Calculated properties

## Bi4O7 (space group P-1, #2)
DFT (r2SCAN) results
ρ_calc: 9.15 g/cm³
decomposition energy ΔEd (compound minus competing phases): -13 meV atom⁻¹
E_coh per atom: 3.83 eV per atom

## Ag3AsS4 (silver tetrathioarsenate) (space group P-43m, #215)
DFT (r2SCAN) results
ρ_calc: 4.80 g/cm³
decomposition energy ΔEd (compound minus competing phases): 43 meV atom⁻¹
E_coh per atom: 3.02 eV per atom
density of states at the Fermi energy: 0.07 per eV per atom

## Al24SrTi7 (space group P4/mmm, #123)
DFT (r2SCAN) results
compression modulus: 102 GPa

## Se8SnTi4 (space group R-3m, #166), (0001) facet
RPBE results
remark: relaxed again to a c axis 6% longer than its try's
H adsorption energy (RPBE): 0.68 eV

## CuLi5N3Ni2 (space group Amm2, #38)
DFT (r2SCAN) results
remark: 86% if the elements aren't told apart
dominant facet family's share of the equilibrium crystal shape (ECS) area: 58 %

## S4Sb2Sr3Te2 (space group R-3m, #166)
hybrid DFT (HSE06) results
theoretical band-gap energy: 1.27 eV

## In2S7Sn3 (space group P2_1/m, #11)
DFT (r2SCAN) results
ρ_calc: 4.83 g/cm³
decomposition energy ΔEd (compound minus competing phases): 41 meV atom⁻¹
E_coh per atom: 3.50 eV per atom

## Ga2Hf5N3 (space group R-3m, #166), dilute Si impurity
DFT (r2SCAN) results
N-site substitutional solution enthalpy of Si: 1.67 eV
E_sol(Si_N) at the solubility limit: 2.86 eV
ΔV per Si-for-N substitution: 15.3 Å3

## AgZnGaS3 (space group I-42d)
HSE06+D3 results
theoretical smallest direct band-gap energy Eg,dir: 2.49 eV
theoretical band gap with SOC: 2.48 eV
ρ_calc: 4.63 g/cm³
decomposition energy ΔEd (compound minus competing phases): 15 meV atom⁻¹

## LiZnP (lithium zinc phosphide) (space group F-43m, #216)
hybrid DFT (HSE06) results
theoretical smallest direct band-gap energy Eg,dir: 2.58 eV

## MgSi23 (space group Pm-3n, #223), dilute Sb impurity
DFT (r2SCAN) results
solution energy of Sb relative to its pure element: 0.55 eV
solution energy of Sb at the solubility limit: 1.38 eV
Sb-induced volume change per dopant atom: 13.2 Å3
change in heat of solution ΔH_sol on going from the elemental reference to saturation: 0.83 eV

## MnPd5Ge (space group P4/mmm)
DFT (r2SCAN) results
compression modulus: 158 GPa

## AgBaBi (space group P6_3/mmc, #194), neutral missing Bi atom (VBi), Bi-rich conditions
r2SCAN+rVV10 results
formation energy E_f: 3.10 eV

## Pd13Si2 (space group P-1), (11-2) surface
the study of adsorption in BEEF-vdW (on RPBE's structures) results
σ_BEEF-vdW(ΔE_ads(H)): 0.16 eV
σ_BEEF-vdW(ΔE_ads(O)): 0.30 eV
BEEF-vdW ensemble standard deviation of E_ads(H) − E_ads(O): 0.41 eV

## InLa2 (space group P-6m2, #187)
DFT (r2SCAN) results
shear modulus μ: 20 GPa
modulus of elasticity: 51 GPa

## Hf2Ti3Si4 (space group P21/c), (110) surface
DFT (r2SCAN) results
surface energy γ: 2.24 J m-2

## O4Y2 (space group C2/m, #12)
r2SCAN+rVV10 results
volume per atom: 12.7 Å³ per atom
experimental value: O4Y2 (P21/c): volume = 17.16 Å³/atom (diffraction)

## double perovskite MoO6Sr2Zn (space group I4/m, #87)
hybrid DFT (HSE06) results
theoretical band-gap energy: 3.80 eV
experimental value: band gap = 2.7 eV (powder, diffuse reflectance)

## wolframite-type scandium orthoniobate (space group P2/c, #13)
hybrid DFT (HSE06) results
theoretical smallest direct band-gap energy Eg,dir: 5.17 eV
theoretical band gap with SOC: 5.13 eV
experimental value: band gap = 4.8 eV (monoclinic wolframite-type, powder, UV-vis diffuse reflectance)

## GaO6SbSr2 (space group C2/m, #12), share: 12
HSE06 with 12% exact exchange results
HSE06 gap at a Fock exchange fraction of 12%: 2.44 eV
experimental value: GaO6SbSr2 (I4/m): band gap = 3.52 eV (powder, 295 K, diffuse reflectance)

## B6O18ScSr6Y (space group R-3, #148)
DFT (r2SCAN) results
compression modulus: 78 GPa

## double perovskite CoIrLa2O6, (100) facet
DFT (r2SCAN) results
surface energy γ: 1.37 J m-2

## Ag32Sc31Zr (space group Im-3m, #229)
DFT (PBEsol) results
magnetic moment per atom: 0.00 μ_B/atom

## Li7Pd5 (space group C2/m, #12)
DFT (r2SCAN) results
formation enthalpy: -0.35 eV per atom

## USb (uranium monoantimonide) (space group Pm-3m, #221), (321) facet
DFT (r2SCAN) results
E_vac − EF: 3.85 eV

## Er3F5O2 (space group Pnma, #62)
r2SCAN+rVV10 results
ρ_calc: 8.52 g/cm³
decomposition energy ΔEd (compound minus competing phases): -14 meV atom⁻¹

## OsB (osmium monoboride) (space group P-6m2, #187)
DFT (r2SCAN) results
volume per atom: 10.3 Å³ per atom

## LaPd3S4 (space group Pm-3n, #223)
DFT (r2SCAN) results
shear modulus μ: 36 GPa
modulus of elasticity: 97 GPa

## CuScSrTe3 (space group Cmcm, #63)
DFT (r2SCAN) results
ρ_calc: 5.71 g/cm³
decomposition energy ΔEd (compound minus competing phases): -3 meV atom⁻¹
E_coh per atom: 4.05 eV per atom

## InPd3Sc4 (space group Im-3m, #229), neutral missing In atom (VIn)
DFT (r2SCAN) results
vacancy-induced change in total magnetic moment: 0.00 Bohr magnetons

## chalcopyrite magnesium silicon arsenide, As antisite on the Si site (AsSi)
the study of a defect in HSE06 (with r2SCAN's lattice and size correction) results
donor level below the CBM (HSE06): 0.49 eV
acceptor transition level of the defect above the valence band maximum (HSE06): 1.74 eV
HSE06 trap depth of the deepest defect level, relative to the nearest band edge: 0.49 eV

## Al3Dy (space group Pm-3m, #221)
DFT (r2SCAN) results
remark: 4f moments left out
magnetic moment per atom: 0.00 μ_B/atom